RPBE+D3 predicts that a (100) film of Ga2O3 (about 12 Å thick) has an ionization potential of 6.87 eV.

AM05 predicts that a (1 0 1) slab of rutile (titanium dioxide) (5.0 Å thick film) has an electron affinity of 4.26 eV. As measured, TiO2 (rutile, P42/mnm) has an electron affinity of 4 eV (single crystal, vacuum-reduced n-type, derived using Au work function 4.9 eV, Au Schottky barrier height).

DFT-r2SCAN predicts that a two-dimensional (2D) nanosheet of 4Ha-niobium diselenide (layer count 2) has a density of states within about 0.2 eV of the Fermi level of 0.840 states/eV per atom.

r2SCAN+rVV10 gives a (0 0 1)-oriented Cu5Ni2 surface (space group C2/m) (14.9 Å thick film) a work function of 4.74 eV.

DFT-PBE gives a (0 1 0)-oriented cadmium diphosphide surface (space group Pna21) (5.5 Å thick film) a surface energy of 0.62 J/m².

r2SCAN+rVV10 predicts that Fe2Pt3Ni3 (space group Pmm2) has a density of states within about 0.4 eV of the Fermi level of 0.582 states/eV per atom, a spin polarisation near the Fermi level of -50.91 % and a largest spin moment on one atom of 3.366 μB.

DFT-PBEsol predicts that a (0 1 0)-oriented ordered Ga0.5Al0.5N surface (space group Cm) (6.3 Å thick film) has an electron affinity of 3.62 eV.

DFT-PBE predicts that Al4TaNb3O16 (space group Immm) has a hole mass (harmonic mean over directions) of 1.661 m_e.

DFT-r2SCAN gives Hf2NbTi2C5 (space group Imm2) a volume of 11.3 Å³ per atom.

PET-MAD-S 1.6+D3(BJ) (machine-learned potential) predicts that wurtzite lithium bromide has a formation energy of -1.89 eV per atom. In experiments on LiBr (Fm-3m), the formation enthalpy is -350.2 kJ/mol (298 K).

AM05 predicts that a (1 1 0)-oriented Al4Ni3 surface (space group C2/m) (10.9 Å thick film) (remark: doubtful: it includes the strain energy of another functional's geometry) has a surface energy of 1.67 J/m².

DFT (LDA) predicts that a (11-20)-oriented NiCo surface (space group R-3m) (7.3 Å thick film) has a net magnetic moment of 1.17 μB per atom.

MACE-MPA-0 (machine-learned potential) gives Sb substituting for Ge in Si6C5Ge (space group P1) (1 in 4) a substitution energy of 1.58 eV.

PBE+D3(BJ) predicts that a (1 1 0)-oriented copper monotelluride surface (space group Fm-3m) (7.6 Å thick film) has a work function of 4.59 eV.

HSE06@PBE predicts that β-AlGaO3 has a calculated band gap of 4.76 eV. Experimentally, AlGaO3 (alloy, R-3c) has a band gap of 6.45 eV (film, XPS energy-loss onset).

DFT-r2SCAN gives a neutral yttrium interstitial in LuYCl6 (space group P-6) (relative to the pure elements, supercell of 24 atoms) a formation energy of 1.97 eV.

revPBE+D3(BJ) predicts that a neutral vacancy on the fluorine sublattice in ordered Rb1.5K0.5HF (space group I4/mmm) (relative to the pure elements, supercell of 32 atoms) (remark: doubtful: it includes the strain energy of another functional's geometry) has a formation energy of 6.70 eV.

DFT-PBE gives a (11-20)-oriented PdBi surface (space group P63/mmc) (8.5 Å thick film) (remark: doubtful: it includes the strain energy of another functional's geometry) a surface energy of 0.66 J/m².

MACE-MPA-0 (machine-learned potential) gives a neutral carbon interstitial in CFTSe (space group I-42m) (relative to the pure elements, supercell of 32 atoms) a formation energy of 3.14 eV.

DFT-PBE predicts that aluminum substituting for silicon (next to 2 Co and 2 Ni) in Ni2Co3Si10 (space group C2/m) (doped with 5% aluminum) has a density of states within about 0.4 eV of the Fermi level of 0.254 states/eV per atom.

SevenNet-l3i5 (machine-learned potential) predicts that Ti2OS2 (space group P-6m2) has a volume of 15.7 Å³ per atom.

DFT-PBE gives a (0 1 0)-oriented rhodium silicide surface (space group P21/c) (4.6 Å thick film) a surface energy of 1.62 J/m².

DFT-r2SCAN predicts that neutral antisite indium on the aluminum sublattice (site 2 of 2) in ordered In0.2Ga0.4Al0.4N (space group Cm) (simulation box of 30 atoms) has a mean outward shift of the defect site's first shell of neighbours of 0.202 Å and a largest shift of a host atom of 0.204 Å.

DFT-PBE predicts that ordered Al0.25Ga0.75Sb0.5As0.5 (space group Fmm2) has a bulk modulus of 50 GPa.

DFT-PBEsol gives the (100) surface of TaNbP2 (space group Imm2) (9.9 Å film) a surface energy of 3.03 J/m².

DFT-PBE predicts that a neutral vacancy on the oxygen sublattice (site 2 of 7) in NbTaO5 (space group Pmm2) (simulation box of 28 atoms) has a mean outward shift of the defect site's first shell of neighbours of 0.089 Å and a largest shift of a host atom of 0.357 Å.

DFT-PBE predicts that a (1 1 0)-oriented Cr2WNbN2 surface (space group P4mm) (4.2 Å thick film) (remark: doubtful) has a density of states within about 0.2 eV of the Fermi level of 0.858 states/eV per atom.

rev-vdW-DF2 gives As substituting for Se (site 4 of 4) in a sheet of GeSb2Se4 (1 in 16) (remark: doubtful) a work function of 5.18 eV.

DFT (LDA) gives a (0001)-oriented beta-germanium nitride surface (7.7 Å thick film) an ionization potential of 6.07 eV.

DFT (LDA) gives AlIn2BSb4 (space group Pmm2) a volume of 27.4 Å³ per atom.

DFT-PBEsol gives a (0 0 1)-oriented Ru2Ti surface (space group I41/amd) (5.9 Å thick film) a work function of 4.81 eV.

PET-OMat-S (machine-learned potential) gives ordered CdS0.5Se0.5 (space group P-4m2) a volume of 28.0 Å³ per atom.